Calculated properties

HSE06 predicts that InCuS₂ [R3̄m] has a formation energy of -0.5 eV per atom. As measured, InCuS2 (I-42d) has a formation enthalpy of -222 kJ/mol (give or take 0.034, from 902 to 1,110 K, by Knudsen-cell mass spectrometry). PBEsol+D3 gives ordered Mg₀.₅Hg₀.₅Te [Pmn2₁] (remark: doubtful: it includes the strain energy of another functional's geometry) a formation energy of -0.4 eV per atom.